Calculated properties

ReMo3S8 (P-6m2, No. 187); GFN1-xTB (tight binding) (remark: doubtful: it relaxed to a cell whose proportions differ from the given one's by over 8%); computed band gap E<sub>g</sub>: 0.0 eV
ordered Mg<sub>0.5</sub>Zn<sub>0.5</sub>O (#12), uniaxial [010] strain of +2%; PBE0; computed band gap E<sub>g</sub>: 4.5 eV; vs observed: Mg0.5Zn0.5O (alloy, P63mc): band gap = 4.5 eV (film)
ZrS<sub>2</sub> (#60); PBEsol; computed band gap E<sub>g</sub>: 0.5 eV; vs observed: ZrS2 (C6, P-3m1): band gap = 1.68 eV (indirect)
Zr3HfO8 (Amm2); HSE06; computed band gap E<sub>g</sub>: 5.8 eV